Calculated properties

formula  space group  system  experiment  method  remark  result
FeSe  P4/nmm, no. 129  freestanding sheet, 1L  FeSe (P4/nmm): work function 5.05 eV (on the (001) face, by laser photoemission, on a cleaved crystal)  DFT (LDA)  doubtful  WF 4.58 eV
SnGeSi4  P-1  -  -  DFT (PBE)  doubtful: it includes the strain energy of another functional's geometry  E_mix (ref. GeSi2 and SnSi2, both C2/m) 3.305 meV per atom
PtCuAl4(11-20) surface  R-3m, no. 166  8.2 Å thick  -  DFT (PBE)  doubtful: it includes the strain energy of another functional's geometry  surface energy σ 1.43 J m⁻²
Pb2CGe(11-20) surface  R3m, no. 160  8.2 Å thick  -  DFT (PBEsol)  -  surface energy σ 0.95 J m⁻²
ZrGeO4  P4/nbm  neutral F interstitial, 24-atom cell  -  DFT (r2SCAN)  -  largest atomic shift in the host crystal 0.181 Å
GaInO3(0001) surface  R-3, no. 148  18.8 Å thick  -  DFT (PBE)  -  IP 6.28 eV
sanmartinite (ZnWO4)  -  (001) slab, 4.9 Å thick  -  DFT (PBEsol)  -  surface energy σ 0.76 J m⁻²
LaYTe6  -  neutral tellurium-site vacancy (next to 2 La and 4 Te) in a sheet, 32 atoms per supercell, pure elements as reference  -  AM05  doubtful: it includes the strain energy of another functional's geometry  defect formation enthalpy ΔHf 0.69 eV
InGaAsSb  P3m1, no. 156  -  -  DFT (PBEsol)  -  lattice parameter a 4.293 Å; unit-cell parameter c 7.150 Å; density 5.547 g/cc; average distance from each atom to its closest neighbor 2.609 Å; mean nearest-neighbour (NN) distance of gallium for a coordination number of 4 2.594 Å
MgIn2Se4  R-3m, no. 166  neutral magnesium-on-indium antisite defect, 28 atoms per supercell, pure elements as reference  -  rev-vdW-DF2  -  defect formation enthalpy ΔHf -0.62 eV
zinc-blende SiGe(110) surface  -  H-capped slab of thickness 5.9 Å  -  PW91+SOC  -  IP 4.74 eV
rock-salt SnSb(001) surface  -  6.1 Å thick  -  DFT (PBEsol)  -  mean density of states in a window of roughly ±0.2 eV centred on EF 0.447 states/eV per atom